Q: What does GGA-PBEsol give for W$_{5}$Ti$_{3}$ intermetallic (#155)?
A: The formation energy is 0.1 eV/atom.

Task: estimate the PET-OMAD-S (machine-learned potential) result for indium aluminum nitride (In$_{2}$AlN$_{3}$) (#156).
Answer: bulk modulus 148 GPa

Q: What does TASK give for marcasite-type FeSe2 (Pnnm) (+2.4% biaxial strain in the (100) plane)?
A: The calculated band gap is 1.0 eV.
In experiments on unstrained FeSe2 (Pnnm), the band gap is 0.9 eV.

Q: What does GW (G0W0@PBE) give for zinc-blende CdTe (#216) (ε$_{biax}$ = +1.2% in the (001) plane)?
A: The calculated band gap is 1.3 eV.
As measured, unstrained CdTe (F-43m) has a band gap of 1.44 eV.

Q: What does optB88-vdW give for half-Heusler LiZnP?
A: The lowest optical phonon at the zone centre (negative if imaginary) is 228.8 cm⁻¹.

Task: estimate the GGA-PBEsol result for rock-salt KI.
Answer: Poisson's ratio (Hill average) 0.285, longitudinal speed of sound in a polycrystal 2.525 km/s, transverse speed of sound in a polycrystal 1.384 km/s and elastic Debye temperature 131.0 K
In the lab, it shows a Poisson's ratio of 0.289 (rock salt, single crystal, 295 K, Hill average of single-crystal constants, ultrasonic pulse), a longitudinal speed of sound of 2.536 km/s (rock salt, single crystal, 295 K, Hill average of single-crystal constants, ultrasonic pulse), a transverse speed of sound of 1.387 km/s (rock salt, single crystal, 298 K, Hill average of single-crystal constants, ultrasonic pulse) and a Debye temperature of 132 K (rocksalt, calorimetric, low-temperature limit).

Task: estimate the HSE06@PBE result for rock-salt MgO (at p = 4.5 GPa).
Answer: calculated smallest direct gap 6.759 eV
Experimentally, MgO (Fm-3m) at ambient pressure has a band gap of 8.0 eV (probably optical gap).

Q: What does GW (G0W0@LDA) give for AlSb (F-43m) (+4.5% biaxial strain in the (001) plane, other dimensions held)?
A: The calculated band gap is 1.1 eV.
When unstrained AlSb (zincblende, F-43m) is measured, the band gap is 1.6 eV (0 K).

Task: estimate the LDA result for hexagonal close-packed Os.
Answer: density of states within about 0.2 eV of the Fermi level 0.584 states/eV per atom and mean Fermi velocity 7.987 10⁵ m/s

Q: What does GGA-PBEsol give for magnesium zinc oxide (MgZnO$_{2}$) (#115)?
A: The elastic Debye temperature is 461.2 K.

Q: What does LDA give for fluorite-type LuH$_{2}$ (#225)?
A: The density of states within about 0.2 eV of the Fermi level is 0.193 states/eV per atom, the mean Fermi velocity is 7.104 10⁵ m/s, the Drude plasma energy (mean over directions) is 5.143 eV and the resistivity times mean free path, ρλ (mean over directions) is 13.51 10⁻¹⁶ Ω m².

Task: estimate the GGA-PBEsol result for Ga$_{3}$Ni$_{2}$ intermetallic (#164).
Answer: resistivity from phonons at 300 K (in the basal plane) 6.405 μΩ cm, resistivity from phonons at 300 K (along c) 9.241 μΩ cm, electron-phonon coupling constant λ 0.177 and electrons' mean free path at 300 K 19.38 nm

Q: What does GGA-PBEsol give for scandium aluminum nitride (Sc$_{2}$AlN$_{3}$) (#139) (uniaxial strain ∥ [001]: +3%)?
A: The shear modulus (Hill average) is 159.9 GPa, the Young's modulus (Hill average) is 378.9 GPa, the elastic constant C11 is 468.4 GPa, the elastic constant C12 is 72.08 GPa and the elastic constant C13 is 113.5 GPa.

Q: What does GFN1-xTB (tight binding) give for B3 AlAs (at p = 4 GPa)?
A: The volume is 21 Å³/atom.
In experiments on AlAs (F-43m) at ambient pressure, the volume is 22.67 Å³/atom (diffraction).

Q: What does r²SCAN give for BaZn intermetallic (#221)?
A: The volume is 34 Å³/atom.

Task: estimate the PET-OMat-S (machine-learned potential) result for B2 WMo (#221).
Answer: volume 16 Å³/atom